* AuSn$_{2}$ in I4/mmm: rev-vdW-DF2 atomic volume 25.2 Å^3/atom [measured: AuSn2 (Pbca): volume 23.88 Å³/atom (diffraction)]
* δ-Ni$_{2}$Al$_{3}$ (0001) surface, 9.8 Å thick layer: vdW-DF-C09 DOS near E$_{F}$ (about ±0.2 eV) 0.243 states/eV per atom
* NaYF$_{4}$ in R$\bar{3}$m, scandium dopant on an yttrium site, substitution level 1/4: DFT (LDA) substitution energy E$_{sub}$ 0.84 eV
* BiSbI$_{6}$ in P312, nanosheet, 3 monolayers: HSE06@PBE calculated VBM–CBM gap 2.63 eV
* BaIn2SiGe in I4mm, (100) surface, 9.2 Å film: DFT (PBEsol) mean nearest-neighbour distance 2.839 angstrom, distance between the top and bottom atomic planes of the slab 7.544 angstrom, shortest nearest-neighbor distance 2.570 angstrom
* TaMo$_{3}$S$_{8}$ in Pmm2, bromine dopant on a sulfur site (site 1 of 4), substitution level 1/16: rSCAN (remark: doubtful) DOS near E$_{F}$ (about ±0.4 eV) 0.134 states/eV per atom
* PtCuAl$_{4}$ in I422, neutral missing aluminum atom, supercell size: 24 atoms, reference: pure elements: BLYP (remark: doubtful: it includes the strain energy of another functional's geometry) defect formation energy 0.79 eV
* ordered W$_{0.5}$Mo$_{0.5}$O$_{3}$ in P4mm, neutral molybdenum-on-tungsten antisite defect, supercell size: 32 atoms, reference: pure elements: DFT (LDA) (remark: doubtful: it includes the strain energy of another functional's geometry) defect formation energy 0.99 eV
* 21R-SiC in R3m, Al substituting for Si (site 5 of 7), 14.3% Al: DFT (PBEsol) unit-cell parameter a 3.087 angstrom, cell parameter along the c axis 53.91 angstrom, average bond length at the dopant site (4 nearest neighbors) 1.994 angstrom, change in cell volume per atom 2.319 %
* Mo2ReS3Se3 in #8: r2SCAN+D3(BJ) DOS near E$_{F}$ (about ±0.2 eV) 0.526 states/eV per atom
* W$_{3}$S$_{4}$Se$_{2}$ in Cm, nanosheet, 3 monolayers: PBE+D3(BJ) cleaving energy 0.61 J/m²
* LaY in R3m, neutral interstitial carbon, Y-rich case, periodic cell with 24 atoms: PET-OMAD-S (machine-learned potential) defect formation energy -1.00 eV